* PrNiGe3 [I4mm]: LDA ρ 7.85 g/cm³, electronic density of states at the Fermi level N(EF) 0.22 per eV per atom
* TaNiAs2 (tantalum nickel arsenide) [Pnma, No. 62]: r2SCAN average volume per atom 15 A^3/atom
* Na2BeI4 (sodium beryllium iodide) [I-42m, No. 121]: r²SCAN+rVV10 net magnetic moment μ 0.0 μB/atom
* Cu2O (cuprous oxide) [C2/m, No. 12], (100) slab: HSE06, as a correction to r²SCAN+U+rVV10 HSE06 depth of the valence band maximum below the vacuum level 5.10 eV, HSE06 electron affinity 3.16 eV [expt.: Cu2O (Pn-3m): ionisation energy 5.4 eV; Cu2O (cuprite, Pn-3m): electron affinity 3.2 eV]
* PtGe2Si3As2 [P-1, No. 2]: r²SCAN+rVV10 net magnetic moment μ 0.0 μB/atom
* Nb2Ga5Ge (niobium gallium germanide) [P-4m2, No. 115]: r2SCAN shear modulus of elasticity 59 GPa, E 153 GPa
* ReTeSeCl4 [I-4, No. 82]: HSE06+D3 calculated energy band gap 3.2 eV
* Na2AuB5O9 [P212121]: r2SCAN shear modulus of elasticity 49 GPa, E 119 GPa
* Pr-Co-Al compound PrCo2Al [Pmma, No. 51]: r2SCAN ρ 6.49 g/cm³, energy above the lowest-energy combination of other phases 66 meV per atom, electronic density of states at the Fermi level N(EF) 0.57 per eV per atom
* Na2BiCu4O8 (sodium bismuth copper oxide) [Ibam, No. 72]: r²SCANh average volume per atom 12 A^3/atom
* Y2HfN3 (yttrium hafnium nitride) [P-3m1, No. 164], dilute O solute: r2SCAN solution energy of O on the N site -7.25 eV, heat of solution of oxygen on the nitrogen sublattice at the solubility limit -0.66 eV, change in supercell volume on replacing one nitrogen atom with oxygen -2.2 Å3
* Al4Nb3O14 [P-1], (010) surface: the study of adsorption in HSE06+D4 (starting from r²SCAN's structures) hydrogen adsorption energy E_ads at the HSE06-D4 level -3.35 eV